Formula & Symmetry & System & Method & Remark & V/N [A^3/atom] & experimental value \\
\hline
KVBr$_5$Cl & Imm2, orthorhombic & - & PBEsol & - & 30.3 & - \\
P$_2$O$_3$ & Fdd2, orthorhombic & - & PET-OMat-S (machine-learned potential) & doubtful: it relaxed to a cell whose proportions differ from the given one's by over 8% & 17.4 & P2O3 (P21/m): volume = 16.60 Å³/atom (diffraction) \\
ZrSi2-type HfGe$_2$ & - & ε$_{biax}$ = -4.5% in the (010) plane & HSE06 & - & 16.9 & unstrained HfGe2 (Cmcm): volume = 18.03 Å³/atom (diffraction) \\
BeCd2Hg2Se5 & I-4m2 & - & r2SCAN & - & 26.5 & - \\
Hf2TaSe4Te2 & P3m1 & +0.5% uniaxial strain along [1-100] & r2SCAN+D3(BJ)-ATM & - & 26.2 & - \\
PdAuZn & Cm & -2.25% biaxial strain in the (001) plane & r2SCAN+SOC & - & 15.0 & - \\
SrMn2Bi2 & I4/mmm & at 0.5 GPa & PBEsol & - & 25.6 & - \\
Cd3HgSeTe3 & R3m & - & r2SCAN & - & 33.7 & - \\
CdHg3H4Br4 & P1 & - & r2SCAN & - & 28.3 & - \\
Ta2WSiC4 & P3m1 & +1.6% biaxial strain in the (0001) plane & MACE-MPA-0 (machine-learned potential) & - & 13.0 & - \\
LaScPt$_2$Zn & I$\bar{4}$m2, tetragonal & ε$_{biax}$ = +1.5% in the (001) plane & PET-OMAD-S (machine-learned potential) & - & 20.7 & - \\
Y$_2$AgAuTe & P$\bar{6}$m2, hexagonal & P = 1.5 GPa & TM & - & 25.4 & - \\
Ca2OTe & P4/nmm & - & MACE-MPA-0 (machine-learned potential) & - & 23.1 & - \\
RbCl$_2$F & P4/mmm, tetragonal & - & PBEsol & - & 26.5 & - \\
Tl2SeSO5 & P1 & - & PBEsol & - & 18.8 & - \\
La2LuAlO6 & R-3 & - & r2SCAN & - & 12.7 & - \\